## monoclinic Pd3Si4 [C2/m], (100) biaxial strain, ε = +1%
SevenNet-0 (machine-learned potential) results
volume: 16.2 Å³/atom

## hexagonal Hf3RhFe2Al3 [P-62m]
HSE06 results
volume: 15.8 Å³/atom

## In2Au4SbBi [Fmmm]
PBEsol results
volume: 23.1 Å³/atom

## Zn4SeTe2S [Cm]
PBEsol results
volume: 24.2 Å³/atom

## zincblende cadmium monosulfide [F-43m], +1% uniaxial deformation along [110]
Stillinger-Weber (force field) results
volume: 25.0 Å³/atom
experimental value: unstrained CdS (F-43m): volume 24.81 Å³/atom (diffraction)

## tetragonal TiCo4Cu3 [I4/mmm], at p = 9 GPa
GAM results
remark: doubtful
volume: 11.5 Å³/atom

## hexagonal MoClI3 [P63mc]
HSE06+D3 results
volume: 45.2 Å³/atom

## In2AlN2As [Cm]
PBEsol results
volume: 16.8 Å³/atom

## rhombohedral PbSi6C3Ge4 [R3m]
r2SCAN results
volume: 17.5 Å³/atom

## Fe4CoRh [F-43m]
MS-B86bl results
volume: 12.0 Å³/atom

## triclinic H3CdSBr3 [P1]
rev-vdW-DF2 results
volume: 22.9 Å³/atom

## Hf6RhPb2 [P-62m]
r2SCAN results
volume: 21.5 Å³/atom

## orthorhombic Ca2Zn4AlGa3 [C222]
HSE06 results
volume: 19.4 Å³/atom

## orthorhombic Zr2HgAl [Amm2]
r2SCAN results
volume: 20.8 Å³/atom

## rhombohedral Mg2RhAl3 [R-3m], at p = 10 GPa
PBEsol results
volume: 15.2 Å³/atom

## tetragonal ditantalum boride (Ta2B) [I4/mcm], +3% uniaxial deformation along [100]
PET-OMat-S (machine-learned potential) results
volume: 14.0 Å³/atom
experimental value: unstrained Ta2B (I4/mcm): volume 13.56 Å³/atom (diffraction)

## hexagonal Co3Ni [P-6m2], (0001) biaxial strain, ε = +1%
r2SCAN-L results
volume: 10.8 Å³/atom

## TaRuCoGa [F-43m], -1% biaxial strain in the (111) plane
PBEsol results
volume: 13.5 Å³/atom

## hexagonal Sr2NiCu [P63/mmc]
r2SCAN+rVV10 results
volume: 29.4 Å³/atom

## MnPd2Au [Fm-3m]
r2SCAN results
volume: 15.9 Å³/atom

## Sr2Mg2ZnGa3Si4 [Cm]
PBEsol results
volume: 19.8 Å³/atom

## monoclinic titanium tritelluride (TiTe3) [P21/m], +3% uniaxial deformation along [100]
rev-vdW-DF2 results
volume: 27.4 Å³/atom

## cubic ErAuCu4 [F-43m]
r2SCAN results
volume: 14.6 Å³/atom

## CdHgOTe [P-4], -1.5% biaxial strain in the (001) plane
PBEsol results
volume: 23.9 Å³/atom

## monoclinic TlInCl6 [C2]
HSE06+D3 results
volume: 28.8 Å³/atom

## tetragonal SrCu6As2 [P4/mmm]
PBEsol results
volume: 15.6 Å³/atom

## SnZn2SeS2 [C2/m]
PBEsol results
volume: 21.1 Å³/atom

## cubic Ir3Sn7 [Im-3m]
SevenNet-l3i5 (machine-learned potential) results
volume: 21.6 Å³/atom
experimental value: volume 20.45 Å³/atom (diffraction)

## IrCoNi2Si8 [R-3m], at 6 GPa
PBEsol results
volume: 13.0 Å³/atom

## monoclinic Ge6SSe4Te [Cm], at p = 1.5 GPa
HSE06 results
volume: 22.7 Å³/atom

## tetragonal Ca2TaO4 [I4/mmm]
SCAN+rVV10 results
volume: 13.4 Å³/atom

## trigonal MgW2O6 [P-31m]
r2SCAN results
volume: 11.1 Å³/atom